{"formula": "Al2CO", "sg": "I-42d, #122", "case": "-1% uniaxial strain along [100]", "xc": "DFT-PBEsol", "lowest optical phonon at the zone centre (negative if imaginary) [cm⁻¹]": 263.2, "mean lattice thermal conductivity at 300 K [W/(m K)]": 44.23, "lattice thermal conductivity across the c axis at 300 K [W/(m K)]": 42.08, "lattice thermal conductivity along the c axis at 300 K [W/(m K)]": 48.55, "mean lattice thermal conductivity at 300 K with a single isotope of each element [W/(m K)]": 44.30}
{"formula": "AlFe2GaGe2", "sg": "P4mm, #99", "xc": "DFT (LDA)", "density of states within about 0.4 eV of the Fermi level [states/eV per atom]": 0.609}
{"formula": "ZnAlAsO", "sg": "Pca21", "xc": "hybrid DFT (HSE06)", "lattice constant a [Å]": 6.209, "lattice constant b [Å]": 7.138, "lattice constant c [Å]": 5.970, "density [g/cm³]": 4.601, "mean distance to the nearest neighbour [Å]": 2.027, "mean distance from Zn to its 3 nearest neighbours [Å]": 2.113}
{"formula": "GeC", "sg": "R-3m", "case": "+1.5% biaxial strain in the (10-10) plane", "xc": "DFT (r2SCAN)", "strain normal to the (10-10) plane [%]": -0.370}
{"formula": "PrMn2Si2", "sg": "I4/mmm", "xc": "PBEsol+DMFT", "largest lasting moment of a d shell in the paramagnet [μB]": 1.862, "largest instantaneous moment of a d shell [μB]": 2.579}
{"formula": "Cu3InPd2", "sg": "P-62m, #189", "case": "on the lattice of Au2Cu3In", "xc": "DFT (r2SCAN)", "calculated band gap [eV]": 0.00}
{"formula": "cubic O2Zn", "xc": "PET-OMat-S (machine-learned potential)", "remark": "without LO-TO splitting", "top optical phonon [cm⁻¹]": 846}
{"formula": "SeV", "sg": "P63/mmc, #194", "experiment": "volume = 16.59 Å³/atom (diffraction)", "xc": "DFT-PBEsol", "remark": "not the ground state", "volume [Å³ per atom]": 16.6}
{"formula": "MoCl6", "sg": "P-31m", "xc": "PET-OMAD-S+D3(BJ) (machine-learned potential)", "lowest optical phonon at the zone centre (negative if imaginary) [cm⁻¹]": 76.60}
{"formula": "PbSi2Sn3", "sg": "Imm2, #44", "case": "+2.4% biaxial strain in the (100) plane", "xc": "DFT-PBEsol", "remark": "without LO-TO splitting", "top optical phonon [cm⁻¹]": 309}
{"formula": "TiPd3Au2", "sg": "Cmmm", "xc": "DFT (r2SCAN)", "lattice constant a [Å]": 4.023, "lattice constant b [Å]": 12.13, "lattice constant c [Å]": 3.860, "density [g/cm³]": 13.42, "mean distance to the nearest neighbour [Å]": 2.743}
{"formula": "IrPrPt", "sg": "Imma, #74", "case": "-3% uniaxial strain along [100]", "xc": "DFT-PBEsol", "remark": "doubtful", "density of states within about 0.2 eV of the Fermi level [states/eV per atom]": 2.528, "largest spin moment on one atom [μB]": 1.975, "energy relative to the unstrained cell [meV/atom]": 12.84, "uniaxial stress, positive in tension [GPa]": -7.779}